tetragonal AgAu2Sb2 in I4/mmm, tetragonal; r2SCAN+SOC (remark: doubtful: it includes the strain energy of another functional's geometry); ΔHf 0.2 eV/atom
tetragonal tin in I4/mmm, tetragonal; r2SCAN (remark: doubtful); C44 20.75 GPa; Poisson's ratio (Voigt–Reuss–Hill average) 0.283; HV (empirical estimate) 3.015 GPa; polycrystalline longitudinal sound velocity 3.538 km/s; S-wave velocity of the polycrystalline material 1.948 km/s; θD from the mean sound velocity 193.2 K; vs measured: Sn (I41/amd): Poisson's ratio = 0.36, Vickers hardness = 5 kgf/mm² (typical value), transverse speed of sound = 1.67 km/s (293 K, isotropic solid); Sn (phase not stated): Debye temperature = 200 K (low-temperature limit); Sn (white, I41/amd): longitudinal speed of sound = 3.3 km/s (298 K)